First-principles data

[PET-MAD-S 1.6 (machine-learned potential)] stannite CCdTS (space group I-42m), 1.5 GPa: atomic volume = 20.8 Å³ per atom
[HSEsol] B4N2AsP (space group Pm): atomic volume = 8.8 Å³ per atom
[r²SCAN] Zr2S (space group P63/mmc), ε_[0001] = -0.75%, uniaxial: atomic volume = 20.4 Å³ per atom
[LDA] silicon carbide (SiC) (space group P-6m2): atomic volume = 13.1 Å³ per atom [experiment: SiC (R3m): volume 10.33 Å³/atom (diffraction)]
[HSEsol] Y2Ag4GaSi3 (space group Amm2): atomic volume = 18.2 Å³ per atom
[HSE06] BeZn2O3 (space group Imm2): atomic volume = 10.0 Å³ per atom
[SevenNet-l3i5 (machine-learned potential)] SrRhCl6 (space group R-3m) (remark: doubtful: it relaxed to a cell whose proportions differ from the given one's by over 8%): atomic volume = 31.2 Å³ per atom
[r2SCAN+SOC] ordered TaAs0.5P0.5 (space group Pmc21): atomic volume = 17.0 Å³ per atom